Computed values

PET-MAD-S 1.6 (machine-learned potential) run on SrWO4 (strontium tungstate) (I41/amd) finished: shear modulus (Hill average) = 23.70 GPa, Young's modulus (Hill average) = 63.66 GPa, elastic constant C11 = 128.3 GPa, elastic constant C12 = 27.69 GPa, elastic constant C13 = 37.80 GPa, elastic constant C33 = 148.9 GPa
PET-OMat-S+D3(BJ) (machine-learned potential) run on Mg2SnSiN4 (Ama2) finished: shear modulus (Hill average) = 74.89 GPa, Young's modulus (Hill average) = 191.8 GPa, highest zone-centre vibration of the computed cell = 894.4 cm⁻¹, energy relative to the I-4 order = 57.28 meV/atom
MACE-MPA-0 (machine-learned potential) run on NbWGeSi3 (Cm) finished: shear modulus (Hill average) = 141.3 GPa, Young's modulus (Hill average) = 345.4 GPa, Poisson's ratio (Hill average) = 0.223, longitudinal speed of sound in a polycrystal = 6.895 km/s, transverse speed of sound in a polycrystal = 4.119 km/s, elastic Debye temperature = 557.7 K
PET-OMat-S (machine-learned potential) run on BaCd2P2 (P-3m1) finished: shear modulus (Hill average) = 29.96 GPa, Young's modulus (Hill average) = 74.85 GPa, elastic constant C11 = 95.60 GPa, elastic constant C12 = 28.30 GPa, elastic constant C13 = 29.07 GPa, elastic constant C33 = 84.17 GPa
SevenNet-l3i5 (machine-learned potential) run on MgIn2GeO6 (R3) finished: shear modulus (Hill average) = 72.06 GPa, Young's modulus (Hill average) = 185.2 GPa, elastic constant C11 = 278.1 GPa, elastic constant C12 = 124.5 GPa, elastic constant C13 = 76.42 GPa, elastic constant C33 = 206.6 GPa
PBEsol run on ZrPN3 (Amm2) finished: shear modulus (Hill average) = 57.78 GPa, Young's modulus (Hill average) = 155.7 GPa, Poisson's ratio (Hill average) = 0.347, longitudinal speed of sound in a polycrystal = 8.104 km/s, transverse speed of sound in a polycrystal = 3.920 km/s
PET-OMAD-S+D3(BJ) (machine-learned potential) run on In3GaSe3S (P3m1) finished: shear modulus (Hill average) = 17.62 GPa, Young's modulus (Hill average) = 45.51 GPa, elastic constant C11 = 75.91 GPa, elastic constant C12 = 27.61 GPa, elastic constant C13 = 17.44 GPa, elastic constant C33 = 56.24 GPa
PET-OMat-S+D3(BJ) (machine-learned potential) run on In2GaSb3 (I-4m2) finished: shear modulus (Hill average) = 20.53 GPa, Young's modulus (Hill average) = 53.35 GPa, elastic constant C11 = 76.15 GPa, elastic constant C12 = 21.89 GPa, elastic constant C13 = 35.71 GPa, elastic constant C33 = 60.37 GPa
MACE-MPA-0 (machine-learned potential) run on TiNbO4 (P21) finished: shear modulus (Hill average) = 67.76 GPa, Young's modulus (Hill average) = 182.1 GPa, Poisson's ratio (Hill average) = 0.344, longitudinal speed of sound in a polycrystal = 7.322 km/s, transverse speed of sound in a polycrystal = 3.575 km/s, elastic Debye temperature = 542.8 K
r2SCAN run on cubic BAs (F-43m) finished: shear modulus (Hill average) = 136.9 GPa, Young's modulus (Hill average) = 310.9 GPa, elastic constant C11 = 290.3 GPa, elastic constant C12 = 68.10 GPa, elastic constant C44 = 157.4 GPa; vs experiment: shear modulus 128 GPa (zincblende, single crystal, averaged), Young's modulus 388 GPa (cubic, single crystal), C11 291 GPa (single crystal, 295 K, picosecond interferometry), C12 79.5 GPa (zinc blende, single crystal, from C11 and literature bulk modulus), C44 173 GPa (single crystal, 295 K, picosecond interferometry)
PET-OMat-S (machine-learned potential) run on LiAlS2 (lithium aluminum disulfide) (R3m) finished: shear modulus (Hill average) = 19.49 GPa, Young's modulus (Hill average) = 49.98 GPa, elastic constant C11 = 88.49 GPa, elastic constant C12 = 34.40 GPa, elastic constant C13 = 16.42 GPa, elastic constant C33 = 51.54 GPa
PET-OMat-S (machine-learned potential) run on Li5InP (P4/mmm) finished: shear modulus (Hill average) = 14.33 GPa, Young's modulus (Hill average) = 36.20 GPa, elastic constant C11 = 49.36 GPa, elastic constant C12 = 19.32 GPa, elastic constant C13 = 19.11 GPa, elastic constant C33 = 26.61 GPa
GFN1-xTB (tight binding) run on 3C-SiC (F-43m) finished: shear modulus (Hill average) = 137.3 GPa, Young's modulus (Hill average) = 336.7 GPa, energy relative to the P63mc structure = -14.24 meV/atom, Poisson's ratio (Hill average) = 0.226, Vickers hardness (empirical estimate) = 20.74 GPa; vs experiment: shear modulus 168 GPa (β, single crystal, unrelaxed, resolved on {111}<110> slip system, from measured elastic constants), Young's modulus 410 GPa (beta, ceramic, sintered), Poisson's ratio 0.14 (3C (β)), Vickers hardness 2550 kgf/mm², or 25.01 GPa (β, ceramic, 2 kgf load, hot pressed)
r²SCAN+rVV10 run on Hf2ZrTiS8 (P2/m) finished: shear modulus (Hill average) = 27.06 GPa, Young's modulus (Hill average) = 65.94 GPa, Poisson's ratio (Hill average) = 0.218
PET-OMat-S (machine-learned potential) run on ZrCuAl2 (P4/nmm) finished: shear modulus (Hill average) = 51.48 GPa, Young's modulus (Hill average) = 131.2 GPa, elastic constant C11 = 152.2 GPa, elastic constant C12 = 80.29 GPa, elastic constant C13 = 70.15 GPa, elastic constant C33 = 132.7 GPa
PET-OMat-S (machine-learned potential) run on CoPd3Si4 (Pm) finished: shear modulus (Hill average) = 60.96 GPa, Young's modulus (Hill average) = 161.5 GPa, Poisson's ratio (Hill average) = 0.325, longitudinal speed of sound in a polycrystal = 5.717 km/s, transverse speed of sound in a polycrystal = 2.913 km/s, elastic Debye temperature = 401.6 K
SevenNet-l3i5+D3(BJ) (machine-learned potential) run on SrPbTi2O6 (Amm2) finished: shear modulus (Hill average) = 65.57 GPa, Young's modulus (Hill average) = 165.3 GPa, Poisson's ratio (Hill average) = 0.261, longitudinal speed of sound in a polycrystal = 5.568 km/s, transverse speed of sound in a polycrystal = 3.167 km/s, elastic Debye temperature = 453.4 K
PET-OMat-S (machine-learned potential) run on Fe4Pd2AlBi (R3m) finished: shear modulus (Hill average) = 33.23 GPa, Young's modulus (Hill average) = 90.55 GPa, Poisson's ratio (Hill average) = 0.362, longitudinal speed of sound in a polycrystal = 4.066 km/s, transverse speed of sound in a polycrystal = 1.889 km/s, elastic Debye temperature = 256.9 K
PBEsol run on B1 indium nitride, with the lattice vectors of ZrN finished: shear modulus (Hill average) = 129.6 GPa, Young's modulus (Hill average) = 329.1 GPa, elastic constant C11 = 407.0 GPa, elastic constant C12 = 153.7 GPa, elastic constant C44 = 131.6 GPa
WC run on Cu (copper) (remark: doubtful) finished: shear modulus (Hill average) = 59.85 GPa, Young's modulus (Hill average) = 161.7 GPa, elastic constant C11 = 222.1 GPa, elastic constant C12 = 160.4 GPa, elastic constant C44 = 93.06 GPa, Poisson's ratio (Hill average) = 0.351; vs experiment: shear modulus 46.4 GPa (fcc), Young's modulus 117 GPa (fcc), C11 170.2 GPa (single crystal), C12 121.4 GPa (fcc), C44 75.7 GPa (single crystal, 298 K), Poisson's ratio 0.36 (>99.95% purity)
PET-OMat-S (machine-learned potential) run on cubic GeTe (Fm-3m) finished: shear modulus (Hill average) = 28.86 GPa, Young's modulus (Hill average) = 68.22 GPa, energy relative to the R3m structure = 24.14 meV/atom; vs experiment: GeTe (R3m): shear modulus 23.4 GPa (ultrasonic pulse-echo time of flight), Young's modulus 50.9 GPa (resonant ultrasound spectroscopy at room temperature)
MACE-MPA-0 (machine-learned potential) run on La2CoTiS6 (P4/mmm) finished: shear modulus (Hill average) = 26.36 GPa, Young's modulus (Hill average) = 71.47 GPa, elastic constant C11 = 122.3 GPa, elastic constant C12 = 78.05 GPa, elastic constant C13 = 52.12 GPa, elastic constant C33 = 133.6 GPa
r2SCAN run on BaCa3 (Fm-3m) finished: shear modulus (Hill average) = 7.28 GPa, Young's modulus (Hill average) = 18.48 GPa, elastic constant C11 = 17.88 GPa, elastic constant C12 = 11.00 GPa, elastic constant C44 = 11.97 GPa, Poisson's ratio (Hill average) = 0.268
PBE run on SnSiO4 (F-43m) finished: shear modulus (Hill average) = 22.55 GPa, Young's modulus (Hill average) = 62.73 GPa, elastic constant C11 = 110.6 GPa, elastic constant C12 = 88.58 GPa, elastic constant C44 = 36.30 GPa
PBEsol run on wurtzite mercury telluride finished: shear modulus (Hill average) = 13.78 GPa, Young's modulus (Hill average) = 37.25 GPa, elastic constant C11 = 61.38 GPa, elastic constant C12 = 35.55 GPa, elastic constant C13 = 27.33 GPa, elastic constant C33 = 72.84 GPa; vs experiment: HgTe (F-43m): shear modulus 14.7 GPa, Young's modulus 39.4 GPa (290 K, Hill average from single-crystal stiffnesses)
PBE run on Ge5SiN8 (I-4) finished: shear modulus (Hill average) = 106.3 GPa, Young's modulus (Hill average) = 269.3 GPa, elastic constant C11 = 273.6 GPa, elastic constant C12 = 151.3 GPa, elastic constant C13 = 150.8 GPa
MACE-MPA-0 (machine-learned potential) run on SrNbO2Te (P4/mmm) finished: shear modulus (Hill average) = 37.02 GPa, Young's modulus (Hill average) = 97.61 GPa, elastic constant C11 = 212.9 GPa, elastic constant C12 = 121.7 GPa, elastic constant C13 = 20.02 GPa, elastic constant C33 = 126.3 GPa
PBE run on rock-salt SnSe (Fm-3m) finished: shear modulus (Hill average) = 28.66 GPa, Young's modulus (Hill average) = 71.79 GPa, elastic constant C11 = 122.4 GPa, elastic constant C12 = 11.29 GPa, elastic constant C44 = 17.78 GPa, Poisson's ratio (Hill average) = 0.253; vs experiment: SnSe (Pnma): shear modulus 9.7 GPa (ultrasonic pulse echo), Poisson's ratio 0.37 (ultrasonic pulse echo); SnSe (α, Pnma): Young's modulus 39 GPa
PET-OMat-S (machine-learned potential) run on InBPAs (Ima2) finished: shear modulus (Hill average) = 42.50 GPa, Young's modulus (Hill average) = 108.8 GPa, highest zone-centre vibration of the computed cell = 582.8 cm⁻¹, energy relative to the Pm order = 0.034 meV/atom, Poisson's ratio (Hill average) = 0.281, Vickers hardness (empirical estimate) = 6.417 GPa
MEAM (force field) run on Mg (magnesium) (R-3m) finished: shear modulus (Hill average) = 18.75 GPa, Young's modulus (Hill average) = 48.11 GPa, elastic constant C11 = 63.50 GPa, elastic constant C12 = 26.11 GPa, elastic constant C13 = 20.85 GPa, elastic constant C33 = 69.87 GPa; vs experiment: Mg (hcp, P63/mmc): shear modulus 16.7 GPa (single crystal, minimum over crystal directions); Mg (hexagonal, P63/mmc): Young's modulus 45 GPa
SevenNet-l3i5 (machine-learned potential) run on NiCdZn2O4 (Cm) finished: shear modulus (Hill average) = 18.20 GPa, Young's modulus (Hill average) = 51.33 GPa, Poisson's ratio (Hill average) = 0.410, longitudinal speed of sound in a polycrystal = 4.595 km/s, transverse speed of sound in a polycrystal = 1.793 km/s, elastic Debye temperature = 254.7 K
PBE run on RbNaTa2O6 (P4/mmm) finished: shear modulus (Hill average) = 105.3 GPa, Young's modulus (Hill average) = 266.4 GPa, elastic constant C11 = 410.8 GPa, elastic constant C12 = 81.75 GPa, elastic constant C13 = 74.70 GPa